DFT results

At the r²SCAN+rVV10 level, Zn$_2$SiTe$_4$ (space group P$\bar{4}$2m, No. 111) shows a calculated energy band gap of 0.08 eV.

According to HSE06, Pd$_3$Ag$_3$LiO$_8$ (space group C2/m, No. 12) has a calculated energy band gap of 1.21 eV.

According to HSE06, UScYO$_6$ (space group P$\bar{3}$1c, No. 163) has a calculated energy band gap of 3.91 eV.

At the HSE06 level, TiFeLu$_2$O$_6$ (space group P$\bar{1}$, No. 2) shows a calculated energy band gap of 2.58 eV.

According to HSE06, UFr$_2$S$_4$ (space group I4/mmm, No. 139) has a calculated energy band gap of 1.38 eV.

According to HSE06, ordered K$_{0.625}$Na$_{0.375}$Cl (space group R$\bar{3}$m, No. 166) has a calculated energy band gap of 6.48 eV.

At the HSE06 level, NbCaO$_3$ (space group R3c, No. 161) shows a calculated energy band gap of 0.00 eV.

According to r²SCAN, Os$_3$PaK$_2$O$_{12}$ (space group R$\bar{3}$m, No. 166) has a calculated energy band gap of 0.00 eV.

According to r²SCAN, Ni$_2$Sc$_2$Ca (space group P4/mbm, No. 127) has a calculated energy band gap of 0.00 eV.

At the HSE06 level, Fr2NaAsBr6 (space group Fm-3m, No. 225) shows a calculated energy band gap of 3.19 eV.

According to HSE06, C$_{14}$H$_{16}$CuF$_6$N$_8$O$_6$S$_2$ (space group P$\bar{1}$, No. 2) has a calculated energy band gap of 4.06 eV.

At the HSE06 level, Pd$_2$ZnKF$_8$ (space group P$\bar{1}$, No. 2) shows a calculated energy band gap of 0.58 eV.

According to r²SCAN, Cu$_2$RbF$_7$ (space group C2/c, No. 15) has a calculated energy band gap of 1.02 eV.

At the r²SCAN level, CeFe4B4 (space group P42/n) shows a calculated energy band gap of 0.00 eV.

At the HSE06 level, ordered ZrGe$_{0.75}$Si$_{0.25}$ (space group Pm, No. 6) shows a calculated energy band gap of 0.00 eV.

When V3RbSb5 (P6/mmm) is measured, the band gap is 0 eV (a metal, no gap). At the r²SCAN+rVV10 level, V$_3$RbSb$_5$ (space group P6/mmm, No. 191) shows a calculated energy band gap of 0.00 eV.

At the GW (G0W0@r²SCAN) level, Sr$_2$NF (space group Fd$\bar{3}$m, No. 227) shows a calculated energy band gap of 2.83 eV.

At the HSE06 level, C$_{13}$H$_{20}$ClGaN$_2$O$_2$ (space group P$\bar{1}$, No. 2) shows a calculated energy band gap of 3.92 eV.

According to r²SCAN, AuPdBa$_6$ (space group P$\bar{3}$1c, No. 163) has a calculated energy band gap of 0.00 eV.

According to HSE06, HeAs$_2$O$_3$ (space group Fd$\bar{3}$m, No. 227) has a calculated energy band gap of 5.28 eV.

According to HSE06, CdCs$_2$Br$_2$F$_2$ (space group I4/mmm, No. 139) has a calculated energy band gap of 4.56 eV.

According to GW (G0W0@r²SCAN), LiAsF$_6$·H$_2$O (space group Imma, No. 74) has a calculated energy band gap of 10.48 eV.

According to r²SCAN+rVV10, Na2TlGaSe4 (space group I-42m, No. 121) has a calculated energy band gap of 1.46 eV.

In the lab, AsI3 (R-3) shows a band gap of 2.54 eV (single crystal, linear extrapolation to 0 K). According to HSE06, AsI3 (space group P-31m) has a calculated energy band gap of 2.52 eV.

According to r²SCAN+rVV10, KNaPo5 (space group Cm) has a calculated energy band gap of 0.00 eV.

According to HSE06, Pd$_2$NiTe$_6$ (space group C2/m, No. 12) has a calculated energy band gap of 0.00 eV.

At the HSE06 level, ZnAg$_2$F$_8$ (space group P4/mcc, No. 124) shows a calculated energy band gap of 3.05 eV.

When VYO4 (zircon, I41/amd) is measured, the band gap is 3.8 eV (single crystal, optical absorption and reflectance). According to r²SCAN, VYO$_4$ (space group Cmcm, No. 63) has a calculated energy band gap of 3.70 eV.

According to HSE06, Ba3Ti2O7 (space group Fmm2) has a calculated energy band gap of 3.88 eV.

At the HSE06 level, Rh3BiTe (space group Pmc21) shows a calculated energy band gap of 0.00 eV.

At the HSE06 level, ReTl$_2$Br$_2$Cl$_4$ (space group I4/mmm, No. 139) shows a calculated energy band gap of 2.68 eV.

According to HSE06, CuBaP (space group P6$_3$/mmc, No. 194) has a calculated energy band gap of 0.00 eV.